Calculated properties

At the DFT-HSE06 level, Ti2GaGe3 in Amm2 (+2.4% biaxial strain in the (001) plane, other dimensions held) (remark: doubtful: the k-mesh, or the interpolation on it, may be too coarse) shows an average DOS within approximately ±0.2 eV of the Fermi level of 0.262 states/eV per atom.
At the DFT-HSE06 level, Ta₂PtGa₃ in R-3m shows an average volume per atom of 15 Å^3/atom.
According to MS0, SrAuCuSi₂ in I-4m2 (uniaxial strain ε = -1.6% along [001]) has an average DOS within approximately ±0.2 eV of the Fermi level of 0.303 states/eV per atom, a strain energy of 2.346 meV atom⁻¹ and a tension-positive uniaxial stress of -2.045 GPa.
At the r²SCAN+D3(BJ) level, CuSeO₃ in P-1 (at 8 GPa) (remark: not the ground state; without LO-TO splitting) shows a top zone-centre optical mode of 829 1/cm.
Measurements on ZnSnO3 (R-3) find a band gap of 3.7 eV (powder, optical absorption). At the GLLB-SC level, ilmenite-type ZnSnO3 in R-3 shows a computed band-gap energy of 3.5 eV.
At the DFT-PBEsol level, ZnHfO₃ in R3c shows a formation energy of -2.6 eV atom⁻¹.
At the r²SCAN+rVV10 level, CoNiCu₄ in P4/mmm shows an average DOS within approximately ±0.4 eV of the Fermi level of 0.676 states/eV per atom, a spin polarisation in the vicinity of the Fermi level of -21.52 % and a maximum local spin moment of 1.921 μB.
According to DFT-PBEsol, YTaN2O in Pmc21 has a formation energy of -2.0 eV atom⁻¹.
According to r²SCAN+rVV10, Pt5Au in P4/mmm has an average DOS within approximately ±0.2 eV of the Fermi level of 1.402 states/eV per atom.
According to r²SCANh, GaAlAsSb in Pmm2 has a computed band-gap energy of 0.9 eV.
At the optB88-vdW level, TiCu₃ in Pm-3m shows an average DOS within approximately ±0.2 eV of the Fermi level of 1.457 states/eV per atom, an average electron speed at the Fermi level of 2.335 10⁵ m/s, a spin polarisation in the vicinity of the Fermi level of 32.83 %, a Hill-averaged shear modulus GH of 24.55 GPa, a Hill-averaged Young's modulus of 69.11 GPa and a c11 of 134.8 GPa.
According to DFT-r2SCAN, Pd7Tl in I4/mmm has an average DOS within approximately ±0.2 eV of the Fermi level of 1.275 states/eV per atom.